Computed values

YZr5Ti6Ir6 [P-1], two solute atoms far from each other / vdW-DF2 / D(E) averaged from about 0.4 eV below to about 0.4 eV above E_F 0.846 states/eV per atom
Zr3IrRhAuZn3 [P3], neutral Zn vacancy (VZn), periodic cell with 27 atoms / r2SCAN / D(E) averaged from about 0.4 eV below to about 0.4 eV above E_F 0.577 states/eV per atom
TiCo2Al3 [P4/mmm], neutral Ti-on-Al antisite (TiAl) (8-fold site), periodic cell with 24 atoms / HSE06 / D(E) averaged from about 0.4 eV below to about 0.4 eV above E_F 0.368 states/eV per atom
IrCo11 [P-6m2], Rh on the Co site (RhCo) (site 3 of 6), Rh doping level: 9.09% / HSE06 (remark: doubtful: the cells may be in different spin or electronic states, so their differences needn't come from the stated change) / D(E) averaged from about 0.4 eV below to about 0.4 eV above E_F 0.390 states/eV per atom / spin polarisation near the Fermi level -23.99 % / net magnetic moment of the simulation cell (spin only) 19.3 Bohr magnetons / highest spin moment of any atom 2.140 Bohr magnetons
ZrTaNbN [P4mm] / vdW-DF / D(E) averaged from about 0.4 eV below to about 0.4 eV above E_F 0.714 states/eV per atom
MoFe2Al [Fm-3m], Cr on the Mo site (CrMo), 1-in-8 replacement / r2SCAN (remark: not the ground state; doubtful) / D(E) averaged from about 0.4 eV below to about 0.4 eV above E_F 0.609 states/eV per atom / spin polarisation near the Fermi level 38.22 % / net magnetic moment of the simulation cell (spin only) 7.356 Bohr magnetons / highest spin moment of any atom 2.549 Bohr magnetons
YAu2Si2 [I4/mmm], Sb on the Si site (SbSi), 1-in-10 replacement / rMS-RPBEl / D(E) averaged from about 0.4 eV below to about 0.4 eV above E_F 0.228 states/eV per atom
Ni2AuIn [Fm-3m] / PBEsol / D(E) averaged from about 0.4 eV below to about 0.4 eV above E_F 0.625 states/eV per atom
Mo2AlSiGe2 [Amm2] / vdW-DF3-opt2 / D(E) averaged from about 0.4 eV below to about 0.4 eV above E_F 0.408 states/eV per atom
NbCu2Ga [P4/mmm] / PBEsol / D(E) averaged from about 0.4 eV below to about 0.4 eV above E_F 0.509 states/eV per atom
Ta6TiC7 [R-3m], Mo substituting for Ta (site 3 of 3), 5.56% Mo / MS-B86bl / D(E) averaged from about 0.4 eV below to about 0.4 eV above E_F 0.311 states/eV per atom
ZrNi2Si2 [I4/mmm] / r2SCAN+rVV10+SOC / D(E) averaged from about 0.4 eV below to about 0.4 eV above E_F 0.576 states/eV per atom
Sr3FeN3 [P6_3/m], neutral Li at an interstitial site (Li_i), periodic cell with 28 atoms / HSE06 / D(E) averaged from about 0.4 eV below to about 0.4 eV above E_F 0.124 states/eV per atom / net magnetic moment of the simulation cell (spin only) 0.008 Bohr magnetons / highest spin moment of any atom 2.586 Bohr magnetons
Mn2CoNi [C2/m] / LDA / D(E) averaged from about 0.4 eV below to about 0.4 eV above E_F 1.369 states/eV per atom
hcp elemental ruthenium [P6_3/mmc], vanadium substitutional, V doping level: 6.25% / HSE06 / D(E) averaged from about 0.4 eV below to about 0.4 eV above E_F 0.605 states/eV per atom
SrMgSc2Au4 [R-3m], Ti substituting for Sc, 1 in 8 / HSE12s / D(E) averaged from about 0.4 eV below to about 0.4 eV above E_F 0.509 states/eV per atom
Ta4Mo5 [I4/mmm], Zr substituting for Ta, 1 in 12 / OFR2 / D(E) averaged from about 0.4 eV below to about 0.4 eV above E_F 0.712 states/eV per atom
CoPd3 [P63/mmc] / r2SCAN / D(E) averaged from about 0.4 eV below to about 0.4 eV above E_F 1.060 states/eV per atom / spin polarisation near the Fermi level -61.41 % / highest spin moment of any atom 2.300 Bohr magnetons / ΔH_mix from the P63/mmc end members Co and Pd -12.86 meV per atom; vs observed: CoPd3 (alloy, Fm-3m): ordered moment = 2 μB (for Co, neutron diffuse scattering)
MnFeGa12 [Amm2] / LDA / D(E) averaged from about 0.4 eV below to about 0.4 eV above E_F 0.401 states/eV per atom
γ-titanium monoaluminide, Ta on the Ti site (TaTi), 1-in-16 replacement / r2SCAN / D(E) averaged from about 0.4 eV below to about 0.4 eV above E_F 0.781 states/eV per atom
MgY3Pd4 [P4/mmm], neutral B at an interstitial site (B_i), periodic cell with 32 atoms / SG4 / D(E) averaged from about 0.4 eV below to about 0.4 eV above E_F 0.531 states/eV per atom
Ba2VS4 [P2_1/m], neutral S vacancy (Vac_S) (site 2 of 3), periodic cell with 28 atoms / r2SCAN+D3(BJ)-ATM / D(E) averaged from about 0.4 eV below to about 0.4 eV above E_F 0.290 states/eV per atom / spin polarisation near the Fermi level 99.59 % / net magnetic moment of the simulation cell (spin only) 6 Bohr magnetons / highest spin moment of any atom 1.583 Bohr magnetons
Ta5Ga2C3 [R-3m] / r2SCAN+SOC / D(E) averaged from about 0.4 eV below to about 0.4 eV above E_F 0.254 states/eV per atom
Zr3Pd3NiAs4 [Pm] / r2SCAN / D(E) averaged from about 0.4 eV below to about 0.4 eV above E_F 0.277 states/eV per atom
Ti3In [Pm-3m] / r2SCAN+SOC / D(E) averaged from about 0.4 eV below to about 0.4 eV above E_F 1.231 states/eV per atom
L12 Fe3Ga [Pm-3m], Sn substituting for Ga, 1 in 8 / r2SCAN / D(E) averaged from about 0.4 eV below to about 0.4 eV above E_F 0.453 states/eV per atom / spin polarisation near the Fermi level -32.24 % / net magnetic moment of the simulation cell (spin only) 58.35 Bohr magnetons / highest spin moment of any atom 2.603 Bohr magnetons
CaMgAl4 [F-43m], neutral Mg-on-Al antisite (MgAl), periodic cell with 48 atoms / r2SCAN / D(E) averaged from about 0.4 eV below to about 0.4 eV above E_F 0.467 states/eV per atom
SrPtGa3 [C2/c], Si on the Ga site (SiGa) (5-fold site), 1-in-18 replacement / r2SCAN / D(E) averaged from about 0.4 eV below to about 0.4 eV above E_F 0.308 states/eV per atom
Ru2ZnO6 [P4_2/mnm] / PBEsol (remark: doubtful: the average over energy may be far from the value at the Fermi level itself, and can even change the other way) / D(E) averaged from about 0.4 eV below to about 0.4 eV above E_F 0.567 states/eV per atom
Ca2Zn7In [C222] / HSE06 / D(E) averaged from about 0.4 eV below to about 0.4 eV above E_F 0.361 states/eV per atom
φ-AgIn2 [I4/mcm], Be substituting for In, 1 in 16 / HSE06 / D(E) averaged from about 0.4 eV below to about 0.4 eV above E_F 0.329 states/eV per atom
Rb2Mo3As3 [P-6m2], neutral Mo vacancy (VMo) (site 2 of 2), periodic cell with 32 atoms / PBEsol / D(E) averaged from about 0.4 eV below to about 0.4 eV above E_F 0.456 states/eV per atom